Calculated properties

Task: estimate the r2SCAN result for Pd3Sn2S2 in R-3m.
Answer: average volume per atom 19.4 Å³ per atom

Q: What does r²SCAN+rVV10 give for Sr3ScSbSe3 in P4/mmm?
A: The average volume per atom is 29.0 Å³ per atom.

Q: What does optB86b-vdW give for Nb$_3$Se$_2$ in #139?
A: The average volume per atom is 19.5 Å³ per atom.

Q: What does r²SCAN+D4 give for BiI$_6$Sb in #149?
A: The average volume per atom is 43.4 Å³ per atom.

Task: estimate the r²SCANh result for Cd$_2$HgLi$_3$Sb$_3$ in #119.
Answer: average volume per atom 24.7 Å³ per atom

Task: estimate the r2SCAN result for dolomite-type C$_2$MgO$_6$Sr.
Answer: average volume per atom 11.5 Å³ per atom

In the lab, LuTaO4 (P2/c) shows a volume of 11.92 Å³/atom (diffraction).
Task: estimate the r²SCAN+rVV10 result for lutetium tantalate in #88.
Answer: average volume per atom 11.7 Å³ per atom

Task: estimate the r2SCAN result for AlNiYb in #189.
Answer: average volume per atom 17.5 Å³ per atom